{"formula": "TaP", "sg": "I41md", "case": "-3% uniaxial strain along [100]", "xc": "GGA-PBEsol", "remark": "without LO-TO splitting", "top optical phonon [cm⁻¹]": 412, "lab value": "unstrained TaP (I41md): highest zone-centre phonon 411 cm⁻¹ (single crystal, Raman at room temperature)"}
{"formula": "ordered Sc0.5In0.5N", "sg": "P3m1", "xc": "GGA-PBE", "remark": "without LO-TO splitting", "top optical phonon [cm⁻¹]": 549}